| formula | symmetry | system | theory | remark | result | lab value |
|---|---|---|---|---|---|---|
| Se₂MoO₉ | No. 65 | at 9 GPa | MACE-MPA-0 (machine-learned potential) | - | atomic volume 12.9 Å³/atom | - |
| ordered Ga₀.₇₅Al₀.₂₅P | No. 156 | - | PBEsol+D3 | - | conduction-band effective mass 0.29 m_0 | - |
| ordered Cs₀.₅Rb₀.₅SnBr₃ | No. 123 | - | DFT (LDA) | - | ΔE_f -1.44 eV/atom | - |
| In-Sn compound In₆Sn | No. 12 | +1.5% biaxial strain in the (001) plane | DFT (PBE) | doubtful: the k-mesh, or the interpolation on it, may be too coarse | density of states N(E) averaged over approximately E_F ± 0.2 eV 0.442 states/eV per atom | - |
| BiAsSeTe₂ | - | isolated sheet, on the lattice of BiSbSeTe2 | DFT (LDA) | - | calculated direct gap E_g,dir 0.715 eV | - |
| lithium titanium molybdenum oxide (Li₂TiMoO₆) | No. 146 | on the lattice of Li2SnMoO6 | DFT (PBE) | - | lowest optical-branch frequency at the BZ center (negative for an imaginary mode) 144.0 cm⁻¹; mean high-frequency relative permittivity 5.603; n_∞ (orientational average) 2.367; birefringence (n_e − n_o) -0.152 | - |
| CdSiSb₂ | No. 123 | - | MACE-MPA-0 (machine-learned potential) | - | ΔE_f 0.31 eV/atom | - |
| α-GaN | - | +0.5% uniaxial strain along [11-20] | GFN1-xTB (tight binding) | - | energy relative to the unstrained structure 0.151 meV per atom; tension-positive uniaxial stress 0.748 GPa | - |
| ordered In₀.₂₅Al₀.₇₅Sb₀.₅As₀.₅ | No. 38 | on the lattice of GaAl3Sb2As2 | PBE0 | - | calculated bandgap energy 1.76 eV | - |
| calcium iodide (CaI₂) | - | isolated sheet | DFT (r2SCAN) | - | calculated direct gap E_g,dir 4.926 eV | - |
| NiHI | P63/mmc | - | SevenNet-0 (machine-learned potential) | doubtful: it relaxed to a cell whose proportions differ from the given one's by over 8% | atomic volume 17.3 Å³/atom | - |
| ordered InP₀.₈As₀.₂ | No. 44 | +1.5% uniaxial strain along [010] | DFT (PBE) | - | atomic volume 27.2 Å³/atom | - |
| sodium phosphide (Na₃P) | No. 225 | on the lattice of Na3As | PET-OMat-S (machine-learned potential) | without LO-TO splitting | highest phonon wavenumber at q = 0 (without LO–TO splitting) 174 cm⁻¹ | - |
| rhombohedral Sb | R-3m | - | DFT (PBE) | - | lowest optical-branch frequency at the BZ center (negative for an imaginary mode) 110.3 cm⁻¹ | - |
| Ru-Cu-Al compound Ru₄Cu₃Al₃ | No. 12 | +1.5% biaxial strain in the (001) plane | DFT (r2SCAN) | - | maximum distance from Al to its first-shell neighbors 3.031 angstrom; out-of-plane strain normal to (001) -1.930 % | - |
| Nb-Ir compound NbIr₃ | No. 221 | at 7.5 GPa | DFT (PBEsol) | - | atomic volume 14.3 Å³/atom | NbIr3 (Pm-3m) at ambient pressure: volume 14.75 Å³/atom (diffraction) |